DFT results

[HLE16] Mg2 Se1 Si1 Te3 (Cm): calculated E_g = 2.3 eV
[HSE06] Mo5 Ta3 (Im-3m): calculated E_g = 0.0 eV
[HSE06] Ca1 Rh2 Sr1 Zn1 (Imm2): calculated E_g = 0.0 eV
[PBEsol] LiLaNBr (R3m): calculated E_g = 2.0 eV
[WC] Ca1 Cd2 Cs2 Te4 (C2/m): calculated E_g = 1.5 eV
[HLE16] BaPb2O3 (Imma): calculated E_g = 2.7 eV
[r2SCAN+SOC] W3Zn2CdMg6 (Fmmm): calculated E_g = 0.0 eV
[PBEsol] Al3 Nb1 Rh2 (P4/mmm), -1% isotropic strain within the (001) plane: calculated E_g = 0.0 eV
[PBEsol+SOC] VFeSb (P63/mmc): calculated E_g = 0.0 eV
[HSE06] Ag4 Ni1 (Fmmm): calculated E_g = 0.0 eV
[MS-PBEl] BaSiS3 (C2/m): calculated E_g = 3.4 eV
[mBJ] ZnHg3Te4 (Amm2): calculated E_g = 0.5 eV
[HSE06] Co2 Mn1 Pd1 (P4mm): calculated E_g = 0.0 eV
[HISS] Be1 Cu2 Sn1 Te4 (I-4): calculated E_g = 1.3 eV
[r²SCAN] Ba2As (I4/mmm), +1.5% biaxial strain in the (100) plane: calculated E_g = 0.0 eV
[N12] H4 Pd1 Sr1 (Immm): calculated E_g = 1.5 eV
[r2SCAN+rVV10] scandium(III) phosphate (ScPO4) (P2_1/c): calculated E_g = 3.6 eV [expt.: ScPO4 (I41/amd): optical gap = 7.0 eV (single crystal, excitonic)]
[LDA] CsRbP2F8 (C2): calculated E_g = 4.3 eV
[r²SCAN] ZrPtGa (P63/mmc), +1.5% uniaxial strain along [11-20], other dimensions held: calculated E_g = 0.0 eV
[HSE06] SnGeO4 (Cmmm): calculated E_g = 3.1 eV
[BEEF-vdW] Se1 V2 (P4/nmm): calculated E_g = 0.0 eV
[HSE06] Ba1 O6 Pt1 W1 (P312): calculated E_g = 3.3 eV
[HSEsol] Cs2 I6 Po1 (I4/m), +4.5% isotropic strain within the (001) plane: calculated E_g = 2.2 eV
[r2SCAN+SOC] Ba1 Sn3 Zn2 (P6/mmm): calculated E_g = 0.0 eV
[optB88-vdW] Al1 Ga1 In2 P3 Sb1 (Cm), ε_biax = +2% in the (001) plane, all other strains zero (remark: doubtful: the gap is so narrow that the bands may be crossed or inverted): calculated E_g = 0.0 eV
[r²SCAN] rocksalt baria (Fm-3m): calculated E_g = 2.4 eV [expt.: band gap = 4.0 eV (rocksalt)]
[HSEsol] 3C-carborundum (F-43m), +1% isotropic strain within the (110) plane: calculated E_g = 2.1 eV [expt.: unstrained SiC (3C, F-43m): band gap = 2.2 eV (298 K)]
[HSE06] F4 La2 O2 Sr1 (I4/mmm): calculated E_g = 4.5 eV
[B3LYP] Cl1 Lu1 Mo1 O4 (P-1): calculated E_g = 4.5 eV
[AM05] Cd2 Cu4 Ge1 S8 Si1 (Pm): calculated E_g = 0.8 eV
[HSE06] Hg2 Mg2 S1 Se3 (Pm): calculated E_g = 1.5 eV
[AM05] RbMgBiCl6 (P312): calculated E_g = 3.9 eV